Simulation summary

[r2SCAN+rVV10] LaSbSe (C2/m): calculated band gap = 0.07 eV
[HSE06] LiAgSn₂F₁₀·2H₂O (P1): calculated band gap = 3.91 eV
[HSE06] SrBr₂Cl₄ (Cmce): calculated band gap = 2.70 eV
[r2SCAN+U] NiTiSiO₅ (Pnnm): calculated band gap = 3.17 eV
[HSE06] ZnO (Pa3̄): calculated band gap = 1.87 eV [lab value: ZnO (wurtzite, P63mc): band gap 3.37 eV (bulk)]
[r2SCANh] α-SrMnO₃ (P6₃/mmc): calculated band gap = 3.31 eV [lab value: SrMnO3 (4H hexagonal perovskite, P63/mmc): band gap 2.5 eV (film, UV-Vis transmission)]
[r²SCAN] Ge₃Si (Pmna): calculated band gap = 0.58 eV
[HSE06] YOsO₄ (P2/c): calculated band gap = 2.53 eV